In the lab, AuI (P42/ncm) shows a = 4.35 Å (AuI type, tetragonal). According to r²SCAN, AuI (gold monoiodide) in P42/ncm has a unit-cell parameter a of 4.381 angstrom and a unit-cell parameter c of 14.412 angstrom.

When MnRu2Si (Fm-3m) is measured, a = 5.887 Å (L21, 298 K). At the rev-vdW-DF2 level, Heusler MnRu2Si in Fm-3m shows a unit-cell parameter a of 5.885 angstrom.

In the lab, AlLiSi2O6 (C2/c) shows a volume of 9.76 Å³/atom (298 K, diffraction). At the revPBE+D3 level, AlLiSi2O6 in C2/c shows a volume per atom of 9.8 Å³ per atom.

Experimentally, PbCO3 (Pnma) has a volume of 13.50 Å³/atom (diffraction). According to optB88-vdW, cerussite (lead(II) carbonate) has a volume per atom of 13.6 Å³ per atom.

In experiments on SiC (F-43m), the C44 is 250 GPa (3C). According to HSE06, 3C-SiC in F-43m has a second-order elastic constant C33 of 416 GPa, a second-order elastic constant C44 of 261 GPa and a second-order elastic constant C66 of 261 GPa.

At the rVV10 level, ZnAs (zinc monoarsenide) in Pbca shows a calculated smallest direct gap of 0.46 eV.

At the r2SCAN+D3 level, Na7Co2O6 in C2/c shows a formation enthalpy of -1.48 eV/atom.

In the lab, SrSeO4 (P21/c) shows a formation enthalpy of -1143 kJ/mol (298 K). At the SCAN level, SrSeO4 in P21/c shows a formation enthalpy of -1.87 eV/atom.

Experiment gives Mg2Sn (Fm-3m) a C44 of 36.6 GPa. According to rev-vdW-DF2, cubic dimagnesium stannide has a second-order elastic constant C33 of 74.1 GPa, a second-order elastic constant C44 of 32.5 GPa and a second-order elastic constant C66 of 32.5 GPa.

According to HSEsol, chromium germanium carbide MAX phase has a Cr spin magnetic moment ms of 2.29 Bohr magnetons.

When Ga2O3 (C2/m) is measured, the bulk modulus is 182.6 GPa (single crystal, resonant ultrasound spectroscopy). According to HSEsol, beta-gallia has a bulk modulus K of 192 GPa.

According to GLLB-SC, 1T-zirconium(IV) sulfide (on the r2SCAN+rVV10 structure) has a calculated smallest direct gap of 2.70 eV.